First-principles data

HSE06 run on Mg2TeO5 [#15] finished: theoretical E_g = 4.54 eV
r2SCANh run on Ba8Ta7WO16N8 [#99] finished: theoretical E_g = 0.89 eV
HSE06 run on Zn2Sb2O7 [#15] finished: theoretical E_g = 3.42 eV
HSE06 run on chekhovichite (Bi2Te2O5(TeO3)2) finished: theoretical E_g = 4.09 eV
HSE06 run on CrSeI [Pmmn] finished: theoretical E_g = 0.88 eV
HSE06 run on NaNdFeWO6 [#4] (remark: 4f levels left out) finished: theoretical E_g = 2.44 eV
GW (G0W0@r2SCAN) run on PbS [Cmcm], start: r²SCAN finished: theoretical E_g = 1.69 eV; vs measured: PbS (phase not stated): band gap 0.41 eV (direct, bulk)
HSE06 run on wurtzite GaN [P63mc] finished: theoretical E_g = 3.25 eV; vs measured: band gap 3.4 eV (wurtzite, optical)
HSE06 run on RhNb8Mo3O32 [#1] finished: theoretical E_g = 1.89 eV
r2SCAN run on rock-salt strontium polonide finished: theoretical E_g = 2.00 eV
r2SCAN+U run on β-chromium phosphate finished: theoretical E_g = 2.48 eV
DD-r2SCANH with spin-orbit coupling run on ordered Mg0.25Zn0.75Te [#121] finished: theoretical E_g = 2.53 eV; vs measured: Mg0.25Zn0.75Te (alloy, F-43m): band gap 2.4 eV (UV-vis-NIR transmittance)
HSE06+D3 run on GeSbSe3 [P-31m] finished: theoretical E_g = 0.38 eV
HSE06 run on Nb2Se9 [P-1] finished: theoretical E_g = 1.48 eV
HSE06 run on La2NiO4 [P42/ncm] finished: theoretical E_g = 3.59 eV; vs measured: La2NiO4 (phase not stated): optical gap 4.0 eV
r2SCAN run on Sr16LaY7Ta8O48 [#87] finished: theoretical E_g = 4.27 eV